{"formula": "FeB4", "sg": "Immm", "xc": "r²SCAN", "electronic DOS in a window of about ±0.2 eV centered on the Fermi energy [states/eV per atom]": 0.183}
{"formula": "MgYSiGe₂", "sg": "P3m1, No. 156", "case": "in the MgYGaGe₂ lattice", "xc": "r2SCAN+SOC", "electronic DOS in a window of about ±0.2 eV centered on the Fermi energy [states/eV per atom]": 0.438}
{"formula": "La3AlC", "sg": "Pm-3m", "xc": "LDA", "volume [Å³/atom]": 26.4}
{"formula": "Ga4BiAs3", "sg": "P-43m", "xc": "HSE", "calculated Eg [eV]": 0.32}
{"formula": "CaPbTe₂", "sg": "R-3m, No. 166", "xc": "LDA", "volume [Å³/atom]": 31.4}
{"formula": "NaBaSrO₆I", "sg": "R3, No. 146", "xc": "MACE-MPA-0 (machine-learned potential)", "volume [Å³/atom]": 18.5}
{"formula": "Zn₃S₂Te", "sg": "R3m, No. 160", "xc": "Stillinger-Weber (force field)", "C44 [GPa]": 26.98, "isotropic Poisson ratio (VRH)": 0.344, "aggregate compressional wave velocity VP [km s⁻¹]": 5.743, "polycrystalline transverse sound velocity [km s⁻¹]": 2.801, "θD^el [K]": 329.9}
{"formula": "Mg2Zn3Te5", "sg": "I-4m2", "xc": "r²SCAN", "lattice constant a [angstrom]": 4.408, "unit-cell edge length c [angstrom]": 31.50, "crystal density [g cm⁻³]": 4.789, "avg. NN distance rNN [angstrom]": 2.688, "minimum first-shell distance around Zn [angstrom]": 2.663, "first-shell Zn bond distance (max.) [angstrom]": 2.666}
{"formula": "Ba₂TaO₄", "sg": "I4/mmm, No. 139", "case": "at 4 GPa", "xc": "r2SCAN+D3(BJ)", "electronic DOS in a window of about ±0.2 eV centered on the Fermi energy [states/eV per atom]": 0.286}
{"formula": "MgSc₂Co₂", "sg": "Immm, No. 71", "case": "at 1.5 GPa", "xc": "PBEsol+SOC", "electronic DOS in a window of about ±0.2 eV centered on the Fermi energy [states/eV per atom]": 0.689}
{"formula": "NaCaCdInBr6", "sg": "R3", "xc": "HSE03+SOC", "calculated min. direct gap [eV]": 3.343}
{"formula": "NbW₂C₂N", "sg": "Amm2, No. 38", "xc": "GGA-PBEsol", "volume [Å³/atom]": 10.4}
{"formula": "BaSr₂Pb₃Se₅S", "sg": "P1, No. 1", "xc": "r²SCAN", "calculated Eg [eV]": 1.93}
{"formula": "AlSiP", "sg": "P3m1", "case": "-1.5% uniaxial strain along [0001]", "xc": "PET-OMAD-S (machine-learned potential)", "E_strained − E_unstrained [meV atom⁻¹]": 2.001, "uniaxial tensile stress (negative in compression) [GPa]": -2.100}
{"formula": "Sc₃AlN₄", "sg": "Pm-3m, No. 221", "case": "+4.5% (001) biaxial strain", "xc": "HSE", "calculated Eg [eV]": 1.40}
{"formula": "half-Heusler ZrNiGe", "case": "-1.5% (001) biaxial strain", "xc": "r²SCAN", "E_strained − E_unstrained [meV atom⁻¹]": 7.342, "mean in-plane normal stress in the tension-positive convention [GPa]": -4.709}
{"formula": "HfAg₂", "sg": "P4/nmm, No. 129", "case": "at 2.5 GPa", "xc": "HSE", "remark": "doubtful", "electronic DOS in a window of about ±0.2 eV centered on the Fermi energy [states/eV per atom]": 0.218}
{"formula": "lithium iodate (LiIO₃)", "sg": "P6₃, No. 173", "case": "-0.8% (0001) biaxial strain", "xc": "r²SCAN", "lattice constant a [angstrom]": 5.433, "unit-cell edge length c [angstrom]": 5.158, "crystal density [g cm⁻³]": 4.581, "avg. NN distance rNN [angstrom]": 1.863, "minimum first-shell distance around I [angstrom]": 1.814, "first-shell I bond distance (max.) [angstrom]": 1.814, "experimental value": "unstrained LiIO3 (P63): density 4.502 g/cm³ (305 K); unstrained LiIO3 (α, P63): a = 5.481, c = 5.171 Å (single crystal)"}
{"formula": "Tl2ZrF6", "sg": "P-3m1", "case": "+3% biaxial strain in the (0001) plane", "xc": "r²SCAN", "remark": "without LO-TO splitting", "highest-frequency Γ mode without LO–TO splitting [cm⁻¹]": 565}
{"formula": "Lu₃Sc₃TaO₁₂", "sg": "R3, No. 146", "xc": "GGA-PBEsol", "bulk modulus B0 [GPa]": 170}
{"formula": "Cs2SrPb2Se2S2", "sg": "C2/m", "xc": "GGA-PBEsol", "remark": "without LO-TO splitting", "highest-frequency Γ mode without LO–TO splitting [cm⁻¹]": 259}
{"formula": "rocksalt cadmium sulfide", "sg": "Fm-3m, No. 225", "case": "+1% (111) biaxial strain", "xc": "r²SCAN", "volume [Å³/atom]": 20.6, "experimental value": "unstrained CdS (F-43m): volume 24.81 Å³/atom (diffraction)"}
{"formula": "TiTaNbIr", "sg": "F-43m, No. 216", "xc": "GGA-PBEsol", "electronic DOS in a window of about ±0.2 eV centered on the Fermi energy [states/eV per atom]": 0.737, "average vF [10⁵ m/s]": 3.722, "isotropic shear modulus μ (Hill approximation) [GPa]": 96.22, "VRH Young's modulus [GPa]": 253.1, "C11 [GPa]": 378.8, "C12 [GPa]": 152.5}
{"formula": "CsRb3Te2", "sg": "P-4m2", "xc": "r²SCAN", "remark": "without LO-TO splitting", "highest-frequency Γ mode without LO–TO splitting [cm⁻¹]": 85}